First-principles data

cadmium germanium arsenide (CdGeAs₂) (Aem2)
functional: r2SCAN meta-GGA
calculated gap between filled and empty levels: 0.000 eV

GdCo5 (P6/mmm)
functional: MACE-MPA-0 (machine-learned potential)
remark: not the ground state
volume: 13.9 Å³ per atom
observed: volume = 14.12 Å³/atom (diffraction)

Mg3Li2Au (P-3m1), neutral Mg vacancy (8-fold site), 36-atom cell, from the pure elements
functional: PET-OMAD-S (machine-learned potential)
formation energy: 0.97 eV

Sr2SbPSe6, sheet
functional: PBE+D3
remark: doubtful: it includes the strain energy of another functional's geometry
energy of mixing from SrSbSe3 and SrPSe3 as such sheets: 10.78 meV/atom

MnNiTi2O6 (R3), Cu substituting for Ni, 1 in 4
functional: r²SCAN+rVV10
net spin moment of the cell: 13 μB
largest spin moment on one atom: 3.968 μB

BiLaBa(010) slab (Imm2), 10.4 Å thick
functional: DFT (PBE)
work function: 2.45 eV

RhLaGe₃ (I4mm)
functional: WC
volume: 19.7 Å³ per atom

dititanium carbide (Ti₂C) (R-3m)
functional: PW91
density of states within about 0.2 eV of the Fermi level: 0.644 states/eV per atom
mean Fermi velocity: 2.838 10⁵ m/s